First-principles data

formula	symmetry	system	functional	remark	result	experiment
Sc2Se3Te	P1	biaxially strained by -1.5% in the (010) plane	r2SCANh	-	computed smallest direct gap 1.220 eV	-
GaVO4	Cmcm	-	r²SCAN	-	hole mass (harmonic mean over directions) 1.797 m_e; shear modulus (Hill average) 63.10 GPa; Young's modulus (Hill average) 159.3 GPa; Poisson's ratio (Hill average) 0.263; longitudinal speed of sound in a polycrystal 6.649 km/s	-
Mo6NiRh	Pm-3	-	r²SCAN	-	computed band gap 0.0 eV	-
Pt3TeSSe4	P3m1	+2% biaxial strain in the (0001) plane	rVV10	-	density of states within about 0.2 eV of the Fermi level 0.354 states/eV per atom; energy relative to the unstrained cell 8.108 meV/atom; mean in-plane stress, positive in tension 2.874 GPa	-
IrRh2Al3	P4/mmm	-	HSE06	-	elastic constant C33 395.0 GPa; elastic constant C44 125.4 GPa; Poisson's ratio (Hill average) 0.269; longitudinal speed of sound in a polycrystal 6.291 km/s; transverse speed of sound in a polycrystal 3.536 km/s; elastic Debye temperature 496.4 K	-
AuSTe2	Cm	-	rVV10	-	computed band gap 0.0 eV	-
Ti3In	I4/mmm	-	LDA	-	density of states within about 0.2 eV of the Fermi level 0.955 states/eV per atom; mean Fermi velocity 2.476 10⁵ m/s	-
Cu7Ru	P4/mmm	-	LDA	-	formation energy 0.2 eV/atom	-
AgRu3Ti4	Pmmm	-	HSE12s+SOC	-	computed band gap 0.0 eV	-
At2Br3Cl3IRb3	Cm	-	r²SCAN	-	volume 37 Å³/atom	-
ScTaN2O	Ima2	-	MACE-MPA-0 (machine-learned potential)	doubtful	volume 12 Å³/atom	-
AgKTe	P-6m2	-	ωB97X	-	computed band gap 5.2 eV	-
AgSc2In	P4/mmm	-	PET-OMat-S (machine-learned potential)	-	lowest optical phonon at the zone centre (negative if imaginary) 23.28 cm⁻¹	-
alpha-calcium	-	+3% strain applied along the [111] axis	MACE-MPA-0 (machine-learned potential)	-	volume 44 Å³/atom	unstrained Ca (Fm-3m): volume 43.63 Å³/atom (299 K, diffraction)
Au3NbSeS2Te	Cm	-	PBEsol	doubtful	mean electronic relative permittivity 8.994; long-wavelength refractive index (mean over directions) 2.999	-
InO3Sb	R3m	under an applied pressure of 1.5 GPa	PBEsol	-	lowest optical phonon at the zone centre (negative if imaginary) 120.0 cm⁻¹; mean electronic relative permittivity 4.604; long-wavelength refractive index (mean over directions) 2.146; birefringence (extraordinary less ordinary index) -0.083	-
MgO2Sr	I41/amd	-	r²SCAN	-	highest zone-centre vibration of the computed cell 489.0 cm⁻¹	-
Hf3NZr	Pm-3m	-	SCAN	-	formation energy -0.8 eV/atom	-
WP2	C2/m	-1.5% biaxial strain in the (100) plane	r²SCAN	-	lattice constant a 8.505 Å; lattice constant b 3.142 Å; lattice constant c 7.363 Å; density 9.454 g/cm³; mean distance to the nearest neighbour 2.376 Å; shortest distance from P to its first shell of neighbours 2.187 Å	WP2 (alpha, monoclinic OsGe2-type, C2/m): a = 8.49, b = 3.162, c = 7.456 Å (single crystal, single-crystal X-ray diffraction, on the paper's own axes); unstrained WP2 (α, C2/m): density 9.3 g/cm³
MgGdSc2Pt2	C2/m	-	r²SCAN	-	volume 21 Å³/atom	-
CdHe2TiF6	Fm-3m	-	PBEsol	doubtful	hole mass (harmonic mean over directions) 1.104 m_e	-
Al4Ge2LaNi	R-3m	biaxially strained by -2% in the (0001) plane	r²SCAN	-	density of states within about 0.2 eV of the Fermi level 0.191 states/eV per atom; energy relative to the unstrained cell 9.996 meV/atom; mean in-plane stress, positive in tension -4.290 GPa	-
AlB3N3P	Cm	-	HSE06	-	computed smallest direct gap 2.003 eV	-
Cd3Mg2S4Se	R3m	biaxially strained by -1.5% in the (10-10) plane	HSE06	-	lattice constant a 4.169 Å; lattice constant c 49.95 Å; density 3.993 g/cm³; mean distance to the nearest neighbour 2.498 Å; shortest distance from S to its first shell of neighbours 2.432 Å; longest distance from S to its first shell of neighbours 2.538 Å	-